Computed values

Compound & Symmetry & Case & experiment & Method & Remark & net spin moment [μ_B/atom] \\
\hline
LaCrO3 & Pnma & spins alternating (001) planes & - & PBE & - & 0.0 \\
tetragonal Mn$_{4}$SiP$_{8}$ & I4$_{1}$/a, tetragonal & - & - & PBE & - & 0.3 \\
monoclinic CoRu & C2/m, monoclinic & +0.75% uniaxial strain along [010] & - & PBE & - & 0.5 \\
orthorhombic cobalt monosilicide (CoSi) & Pmmn, orthorhombic & - & - & PBE & - & 0.2 \\
VO2 & Imma & spins ferromagnetic & - & PBEsol & - & 0.3 \\
cubic NiFe & Pm$\bar{3}$m, cubic & - & NiFe (alloy, Fm-3m): saturation moment per atom 1.64 μB (magnetic induction) & LDA (VWN) & - & 1.7 \\
orthorhombic CoMgGeO$_{4}$ & Imma, orthorhombic & +1% biaxial strain in the (010) plane & - & HSE06 & - & 0.0 \\
CrNb3S6 & P6322 & spins alternating (0001) planes & CrNb3S6 (P6322): saturation moment per atom 0.27 μB (magnetometry) & SCAN & - & 0.0 \\
monoclinic CrZr$_{2}$HfN$_{4}$ & C2/m, monoclinic & on the lattice of HfZr2TiN4 & - & SCAN & - & 0.3 \\
orthorhombic NiPdCoFe & Pmmm, orthorhombic & on the lattice of FePtPdNi & unstrained Fe0.25Co0.25Ni0.25Pd0.25 (alloy, Fm-3m): saturation moment per atom 1.478 μB (magnetization isotherm at 50 K) & MS2 & - & 1.5 \\
MnFeNi & Cm & +1.5% uniaxial strain along [010] & - & PBE & - & 0.0 \\
hexagonal Zn$_{2}$Co$_{3}$O$_{8}$ & P6$_{3}$mc, hexagonal & -0.5% biaxial strain in the (0001) plane & - & PBEsol & - & 0.2 \\
KRuO4 & I41/a & - & - & PBEsol & - & 0.2 \\
rhombohedral BiFeO3 & R3c & -0.8% uniaxial strain along [0001] & BiFeO3 (perovskite): saturation moment per atom 0.01 μB (in a saturating field, 5 K, weak ferromagnetism of canted antiferromagnet, epitaxial film, SQUID magnetometry) & PBE & not the ground state & 0.7 \\
Ba2CoMoO6 & Fm-3m & - & - & HSE06 & - & 0.3 \\
tetragonal Co$_{4}$Mn$_{4}$CN & P4/mmm, tetragonal & at 1.5 GPa & - & PBE & - & 1.4 \\